Simulation summary

* alpha-LiZnPO4: r²SCAN+D4 lattice constant a 17.171 Å, lattice constant b 9.687 Å, lattice constant c 16.977 Å, cell angle β 111.11 degrees
* C-type Lu2O3: PBE+D3 bulk modulus 154 GPa [measured: bulk modulus 161 GPa (powder, sonic resonance)]